Simulation summary

Calculations on Ra2CrNbO6 (Fm-3m) with r2SCAN+U yield a volume of 14 Å³ per atom.
With r2SCAN+U+rVV10, we obtain for PbFeBr4 (No. 12) a magnetic moment of 0.0 μB per atom.
Experiment gives BaThO3 (phase not stated) a density of 7.66 g/cm³. With r²SCAN, we obtain for BaThO3 (No. 63) a density of 7.61 g/cm³, an energy above competing phases of 94 meV/atom and a cohesive energy of 6.84 eV/atom.
With r2SCAN+U, we obtain for Mn2VO6 (No. 60) a formation energy of -2.0 eV per atom.
With HSE, we obtain for LuBiF6 (No. 225) a theoretical band gap of 6.8 eV.
Calculations on LiCrSe2 (P-3m1) with GGA-PBE yield a formation energy of -0.8 eV per atom.
With GGA-PBE, we obtain for B19 WIr (No. 51) a theoretical band gap of 0.0 eV.
Calculations on KFeCoAs2 (No. 11) with r²SCAN yield a volume of 20 Å³ per atom.
With r2SCAN+rVV10, we obtain for Zn2(OH)4·5H2O (C2) a magnetic moment of 0.0 μB per atom.
In the lab, UO3 (phase not stated) shows a formation enthalpy of -294 kcal/mol, or -3.187 eV/atom (298 K). Calculations on UO3 (No. 127) with r²SCAN yield a formation energy of -3.2 eV per atom.
In experiments on SiAs (C2/m), the density is 3.76 g/cm³. With r2SCAN+rVV10, we obtain for monoclinic SiAs (C2/m) a density of 3.74 g/cm³, an energy above competing phases of -35 meV/atom and a cohesive energy of 4.05 eV/atom.
Calculations on Gd2YbMg2 (No. 139) with GGA-PBE yield a magnetic moment of 0.0 μB per atom.
Calculations on LaPdSb (P63/mmc) with r2SCAN+rVV10 yield a volume of 25 Å³ per atom.
Calculations on Cs2MgVF6 (No. 225) with r²SCAN yield a theoretical band gap of 2.9 eV.
Calculations on KTlO2 (No. 166) with GGA-PBEsol yield a formation energy of -1.1 eV per atom.
Calculations on Os2Be (No. 139) with GGA-PBE yield a formation energy of -0.1 eV per atom.
With r²SCAN, we obtain for LuW4N (No. 139) a volume of 15 Å³ per atom.
When Ge2SeS (alloy, Pnma) is measured, the smallest direct gap is 1.38 eV (polarised absorption and photoreflectance). With HSE, we obtain for Ge2SeS (No. 11) a theoretical least direct gap of 1.62 eV.
Experiment gives Li2GeO3 (Cmc21) an optical gap of 6.0 eV. With GGA-PBE, we obtain for Li2GeO3 (Cmc21) a theoretical least direct gap of 3.71 eV.
Measurements on CsTiF4 (P4/nmm) find a volume of 16.91 Å³/atom (diffraction). With GGA-PBE, we obtain for CsTiF4 (No. 123) a volume of 18 Å³ per atom.
Calculations on Zr6Fe8Co14Al (Fm-3m) with r²SCAN yield a magnetic moment of 1.4 μB per atom.
With r²SCAN, we obtain for M-type LuTaO4 (C2/c) a shear modulus of 80 GPa and a Young's modulus of 207 GPa.
With r2SCAN+D4, we obtain for MoIrAl (No. 216) a magnetic moment of 0.0 μB per atom.
With HSE, we obtain for Tl2PbF6 (No. 164) a theoretical band gap of 4.2 eV.